Calculated properties

formula & symmetry & case & method & remark & result & expt. \\
\hline
Y2O2Te & P-3m1 & - & DFT-r2SCAN & - & volume 19.0 Å³ per atom & - \\
La3As2Sb & P-3m1 & - & optB88-vdW & - & lowest optical phonon at the zone centre (negative if imaginary) 76.79 cm⁻¹ & - \\
Sr2NiAuN & P4/mmm & - & DFT-PBEsol & - & bulk modulus 74 GPa & - \\
lithium thioantimonate (Li3SbS4) & P-43m & -0.5% biaxial strain in the (001) plane & DFT-PBEsol & doubtful & mean electronic relative permittivity 4.741; long-wavelength refractive index (mean over directions) 2.177 & - \\
Ba2Lu2AgAuSe2Te4 & Amm2 & - & DD-r2SCANH & - & theoretical band gap 1.57 eV & - \\
ZrSn3S4Se4 & P3m1 & - & rVV10 & - & formation energy -0.63 eV per atom & - \\
BaMg3S4 & P63/mmc & on the lattice of BaMg3Se4 & DFT-PBEsol & - & lowest optical phonon at the zone centre (negative if imaginary) 29.00 cm⁻¹; mean electronic relative permittivity 5.742; long-wavelength refractive index (mean over directions) 2.396; birefringence (extraordinary less ordinary index) 0.084 & - \\
LaCu5 & F-43m & - & DFT-PBEsol & - & formation energy -0.09 eV per atom & LaCu5 (P6/mmm): formation enthalpy = -75.7 kJ/mol, or -0.131 eV/atom (298 K) \\
In2Sb2S3Te3 & R-3m & - & r2SCAN+rVV10 & doubtful & density of states within about 0.2 eV of the Fermi level 0.228 states/eV per atom & - \\
bcc selenium hexafluoride & - & - & DD-RSH-CAM & - & theoretical band gap 13.09 eV & - \\
BeCu2SiS4 & I-42m & +3% biaxial strain in the (100) plane & HSE03 & - & theoretical smallest direct gap 2.520 eV & - \\
indium disilicate (In2Si2O7) & C2/m & -0.8% uniaxial strain along [010] & evGW0@r2SCAN & - & theoretical smallest direct gap 5.689 eV & - \\
LiAgGeO3 & P212121 & - & DFT-PBEsol & - & transverse speed of sound in a polycrystal 2.187 km/s; elastic Debye temperature 316.1 K & - \\
ordered PbS0.8Se0.2 & R-3m & - & r2SCAN+rVV10 & doubtful & mean electron effective mass 0.16 electron masses & - \\
Mg4LaCd & P4/mmm & - & DFT-HSE06 & - & lowest optical phonon at the zone centre (negative if imaginary) 62.78 cm⁻¹ & - \\
Ti6Nb2MoNi3 & Cmmm & - & BLYP & doubtful: it includes the strain energy of another functional's geometry & energy of mixing from Ti2NbNi and Ti2MoNi in the P4/mmm structure 5.635 meV/atom & - \\
Y2HfNiCu2Al3 & Amm2 & - & DFT (LDA) & doubtful: it relaxed to a cell whose proportions differ from the given one's by over 8% & volume 16.9 Å³ per atom & - \\
ordered NbTaSi0.25Ge0.75 & Amm2 & - & DFT-PBEsol & - & density 11.04 g/cm³; mean distance to the nearest neighbour 2.637 Å; lattice constant a 5.328 Å; lattice constant b 5.329 Å; lattice constant c 14.21 Å; mean distance from the Nb site to its 5 nearest neighbours 2.695 Å & - \\
lead selenide (PbSe) & P63mc & - & DFT-HSE06 & - & theoretical band gap 0.37 eV & PbSe (Fm-3m): band gap = 0.26 eV (295 K, optical absorption edge) \\
CdSnZn2Te4 & I-4 & - & GW (G0W0 from HSE06) & - & theoretical band gap 1.21 eV & - \\
B4AlSb3As2 & Imm2 & - & SevenNet-0 (machine-learned potential) & - & formation energy 0.20 eV per atom & - \\
BeCdZnS3 & Cm & - & DFT-HSE06 & - & volume 19.7 Å³ per atom & - \\
Ti4CN2 & I4/mmm & - & PET-OMat-S (machine-learned potential) & - & volume 11.1 Å³ per atom & - \\
Rb2NaAsF6 & Fm-3m & - & r2SCAN+D3(BJ)-ATM & - & lowest optical phonon at the zone centre (negative if imaginary) 59.18 cm⁻¹; mean electronic relative permittivity 2.342; long-wavelength refractive index (mean over directions) 1.530; birefringence (extraordinary less ordinary index) 0.000 & - \\